orthorhombic TbMnO3
functional: PBE0
volume per atom: 11.4 A^3/atom
expt.: volume = 11.43 Å³/atom (diffraction)

alpha-AgGaO2
functional: PBE+D3
volume per atom: 12.2 A^3/atom
expt.: AgGaO2 (Pna21): volume = 13.59 Å³/atom (293 K, diffraction)

θ-Fe4Al13 (C2/m)
functional: revPBE
volume per atom: 14.6 A^3/atom

Ni2ZrSn (Fm-3m, no. 225)
functional: B3LYP
volume per atom: 15.9 A^3/atom
expt.: volume = 15.38 Å³/atom (diffraction)

kagome CsTi3Bi5
functional: optB86b-vdW
volume per atom: 30.1 A^3/atom

RhGa3 (P42/mnm)
functional: PET-MAD (a learned potential that was trained on r2SCAN), at its own relaxed structure and not DFT's
volume per atom: 17.4 A^3/atom
expt.: RhGa3 (Cmc21): volume = 15.56 Å³/atom (diffraction)

WTe2 (Pmn21, no. 31)
functional: LAK
volume per atom: 29.0 A^3/atom

ThO2 (Fm-3m, no. 225)
functional: LAK
volume per atom: 15.1 A^3/atom
expt.: volume = 14.63 Å³/atom (diffraction)